Fe2OS3Zn2 [C222]; HSE06; largest single-site spin moment (m_max) 3.484 μ_B
Cd2ClI5Mn [Cm]; MVS; largest single-site spin moment (m_max) 4.510 μ_B
neodymium oxide Nd2O3 [C2/m]; r2SCAN; largest single-site spin moment (m_max) 2.885 μ_B; vs observed: Nd2O3 (trigonal A-type, P-3m1): ordered moment = 1.87 μB (ceramic, for Nd, 0.28 K, neutron powder diffraction)
SrNi intermetallic [P63/mmc], on the lattice of BaNi; HSE03; largest single-site spin moment (m_max) 0.943 μ_B